With HSE06+D3, we obtain for SiPH6F [R3m] a theoretical density of 1.086 g/cm3, an average nearest-neighbor distance of 1.482 angstrom, a unit-cell parameter a of 5.114 angstrom, a lattice parameter c of 17.03 angstrom and a mean P-site bond distance (CN = 3) of 1.457 angstrom.

Calculations on In2Ag2Au [I4mm] with r2SCAN yield a theoretical density of 10.66 g/cm3, an average nearest-neighbor distance of 2.825 angstrom, a unit-cell parameter a of 3.686 angstrom, a lattice parameter c of 14.72 angstrom and a mean Ag-site bond distance (CN = 9) of 2.941 angstrom.

With PBEsol, we obtain for L12 Pt3Ni [Pm-3m] a theoretical density of 19.12 g/cm3, an average nearest-neighbor distance of 2.704 angstrom, a unit-cell parameter a of 3.824 angstrom and a mean Pt-site bond distance (CN = 12) of 2.704 angstrom.

Calculations on GaAlAsBi [Pmn2_1] with r2SCAN+rVV10 yield a theoretical density of 5.881 g/cm3, an average nearest-neighbor distance of 2.524 angstrom, a unit-cell parameter a of 4.216 angstrom, a b-axis lattice constant of 7.349 angstrom, a lattice parameter c of 6.936 angstrom and a mean As-site bond distance (CN = 4) of 2.504 angstrom.

Calculations on InGa3N4 [R3m] with r2SCAN yield a theoretical density of 6.336 g/cm3, an average nearest-neighbor distance of 1.963 angstrom, a unit-cell parameter a of 3.269 angstrom, a lattice parameter c of 32.28 angstrom and a mean Ga-site bond distance (CN = 4) of 1.976 angstrom.

With PBEsol, we obtain for ordered LiSn0.5Ge0.5O2 [Cm] a theoretical density of 4.638 g/cm3, an average nearest-neighbor distance of 1.873 angstrom, a unit-cell parameter a of 7.228 angstrom, a b-axis lattice constant of 7.392 angstrom, a lattice parameter c of 4.878 angstrom and a ∠(a, c) of the conventional cell of 132.3 deg.

Calculations on GeSiO3 [P2/c] with PBEsol yield a theoretical density of 3.494 g/cm3, an average nearest-neighbor distance of 1.677 angstrom, a unit-cell parameter a of 11.40 angstrom, a b-axis lattice constant of 6.808 angstrom, a lattice parameter c of 12.77 angstrom and a ∠(a, c) of the conventional cell of 121.1 deg.

With PBEsol, we obtain for Co7Fe [P-6m2] a theoretical density of 9.289 g/cm3, an average nearest-neighbor distance of 2.451 angstrom, a unit-cell parameter a of 4.915 angstrom, a lattice parameter c of 4.003 angstrom and a mean Fe-site bond distance (CN = 12) of 2.457 angstrom.

Calculations on Al2NAs [R-3m] with r2SCAN yield a theoretical density of 3.856 g/cm3, an average nearest-neighbor distance of 2.107 angstrom, a unit-cell parameter a of 3.015 angstrom, a lattice parameter c of 46.90 angstrom and a mean N-site bond distance (CN = 4) of 1.904 angstrom.

Calculations on InFeSc3 [Pm-3m] with PBEsol yield a theoretical density of 4.719 g/cm3, an average nearest-neighbor distance of 2.575 angstrom, a unit-cell parameter a of 4.755 angstrom and a mean Sc-site bond distance (CN = 2) of 2.378 angstrom.

Calculations on C6H6IP [P2_1/m] with HSE06+D3 yield a theoretical density of 1.988 g/cm3, an average nearest-neighbor distance of 1.247 angstrom, a unit-cell parameter a of 7.128 angstrom, a b-axis lattice constant of 7.040 angstrom, a lattice parameter c of 7.877 angstrom and a ∠(a, c) of the conventional cell of 93.99 deg.

With r2SCAN, we obtain for Ti6C3N [C2] a theoretical density of 4.688 g/cm3, an average nearest-neighbor distance of 2.088 angstrom, a unit-cell parameter a of 5.238 angstrom, a b-axis lattice constant of 9.182 angstrom, a lattice parameter c of 5.237 angstrom and a ∠(a, c) of the conventional cell of 108.5 deg.

Calculations on Ir5Ti [F-43m] with r2SCAN yield a theoretical density of 18.06 g/cm3, an average nearest-neighbor distance of 2.677 angstrom, a unit-cell parameter a of 7.186 angstrom and an average distance from the Ir site to its first coordination shell of 2.729 angstrom.

Calculations on Rh2W [I4/mmm] with r2SCAN yield a theoretical density of 14.93 g/cm3, an average nearest-neighbor distance of 2.681 angstrom, a unit-cell parameter a of 2.762 angstrom, a lattice parameter c of 11.36 angstrom and a mean W-site bond distance (CN = 12) of 2.708 angstrom.

Calculations on Mn2CaK2Te4 [Cm] with r2SCAN yield a theoretical density of 4.055 g/cm3, an average nearest-neighbor distance of 2.957 angstrom, a unit-cell parameter a of 16.89 angstrom, a b-axis lattice constant of 4.471 angstrom, a lattice parameter c of 8.540 angstrom and a ∠(a, c) of the conventional cell of 110.4 deg.

Calculations on KBaP [F-43m] with HSE06 yield a theoretical density of 3.098 g/cm3, an average nearest-neighbor distance of 3.305 angstrom, a unit-cell parameter a of 7.633 angstrom and a mean P-site bond distance (CN = 8) of 3.305 angstrom.

Calculations on MnMoAs [P-43m] (uniaxially strained by -0.75% along [110]) with r2SCAN yield a theoretical density of 8.173 g/cm3, an average nearest-neighbor distance of 2.430 angstrom, a smallest first-neighbour distance of manganese of 2.370 angstrom, a maximum distance from Mn to its first-shell neighbors of 2.544 angstrom and an average transverse strain of 0.249 %.

Calculations on Ta4V6PbSi [P-3m1] with r2SCAN yield a theoretical density of 11.27 g/cm3, an average nearest-neighbor distance of 2.606 angstrom, a unit-cell parameter a of 5.020 angstrom, a lattice parameter c of 8.541 angstrom and a mean Pb-site bond distance (CN = 12) of 2.830 angstrom.

With r2SCAN, we obtain for FeMo4 [I4/m] a theoretical density of 9.706 g/cm3, an average nearest-neighbor distance of 2.663 angstrom, a unit-cell parameter a of 6.922 angstrom, a lattice parameter c of 3.140 angstrom and a mean Fe-site bond distance (CN = 8) of 2.696 angstrom.

Calculations on RhNiF6 [R-3] with PBEsol yield a theoretical density of 4.881 g/cm3, an average nearest-neighbor distance of 1.938 angstrom, a unit-cell parameter a of 4.921 angstrom, a lattice parameter c of 13.41 angstrom and a mean Ni-site bond distance (CN = 6) of 1.941 angstrom.

Calculations on PdAuPt4Co2 [P4mm] with PBEsol yield a theoretical density of 17.58 g/cm3, an average nearest-neighbor distance of 2.638 angstrom, a unit-cell parameter a of 2.716 angstrom, a lattice parameter c of 15.38 angstrom and a mean Pd-site bond distance (CN = 12) of 2.759 angstrom.

Calculations on GaWF6 [F-43m] with r2SCAN yield a theoretical density of 4.206 g/cm3, an average nearest-neighbor distance of 2.028 angstrom and an average distance from the F site to its first coordination shell of 1.896 angstrom.

Calculations on NiPd [Cmcm] (↑↓↑↓ spin stacking of (001) planes) with r2SCAN yield a theoretical density of 10.41 g/cm3 and an average nearest-neighbor distance of 2.496 angstrom.

In experiments on HfSe2 (P-3m1), the density is 7.46 g/cm³ and a = 3.748, c = 6.159 Å (octahedral coordination). With r2SCAN+D3(BJ), we obtain for 1T-HfSe2 a theoretical density of 7.421 g/cm3, an average nearest-neighbor distance of 2.662 angstrom, a unit-cell parameter a of 3.745 angstrom, a lattice parameter c of 6.198 angstrom and a minimum nearest-neighbour distance for Hf of 2.662 angstrom.

With r2SCAN, we obtain for PtHfS4 [I4_1md] a theoretical density of 6.775 g/cm3, an average nearest-neighbor distance of 2.405 angstrom, a unit-cell parameter a of 8.061 angstrom, a lattice parameter c of 7.570 angstrom and a mean Hf-site bond distance (CN = 6) of 2.501 angstrom.

With r2SCAN+D3(BJ), we obtain for LuSe3 [Cmcm] a theoretical density of 7.718 g/cm3, an average nearest-neighbor distance of 2.783 angstrom, a unit-cell parameter a of 3.846 angstrom, a b-axis lattice constant of 23.96 angstrom, a lattice parameter c of 3.846 angstrom and a mean Lu-site bond distance (CN = 9) of 2.936 angstrom.

With HSE06, we obtain for Sr3Y4O9 [R3] a theoretical density of 4.932 g/cm3, an average nearest-neighbor distance of 2.265 angstrom, a unit-cell parameter a of 5.939 angstrom, a lattice parameter c of 25.21 angstrom and a mean Y-site bond distance (CN = 6) of 2.283 angstrom.

With r2SCAN, we obtain for GaFeMnMo [P-43m] (remark: doubtful: a missing or small moment may come from starting with too little spin, or none) a theoretical density of 9.334 g/cm3, an average nearest-neighbor distance of 2.496 angstrom, a unit-cell parameter a of 5.816 angstrom and a mean Mo-site bond distance (CN = 8) of 2.519 angstrom.

Experimentally, Li2RuO3 (C2/m) has a = 5.021, b = 8.755 Å (single crystal, 100 K, single-crystal diffraction, on the paper's own axes). With r2SCAN, we obtain for Li2RuO3 [C2/m] (C2 order with 50% unlike pairs) a theoretical density of 5.322 g/cm3, an average nearest-neighbor distance of 1.972 angstrom, a unit-cell parameter a of 4.743 angstrom, a b-axis lattice constant of 8.773 angstrom, a lattice parameter c of 5.118 angstrom and a ∠(a, c) of the conventional cell of 107.2 deg.

Calculations on NiCaO2 [P4/mmm] with r2SCAN yield a theoretical density of 4.777 g/cm3, an average nearest-neighbor distance of 2.030 angstrom, a unit-cell parameter a of 3.766 angstrom, a lattice parameter c of 3.205 angstrom and a mean Ni-site bond distance (CN = 4) of 1.883 angstrom.

With PBEsol, we obtain for In5Mn4Fe [P4/mmm] a theoretical density of 8.717 g/cm3, an average nearest-neighbor distance of 2.805 angstrom, a unit-cell parameter a of 2.905 angstrom, a lattice parameter c of 19.18 angstrom and a mean Mn-site bond distance (CN = 8) of 2.819 angstrom.

With r2SCAN+D3(BJ), we obtain for C6H4BCl3N2Te [C2/m] a theoretical density of 2.325 g/cm3, an average nearest-neighbor distance of 1.357 angstrom, a unit-cell parameter a of 15.88 angstrom, a b-axis lattice constant of 7.196 angstrom, a lattice parameter c of 10.30 angstrom and a ∠(a, c) of the conventional cell of 122.2 deg.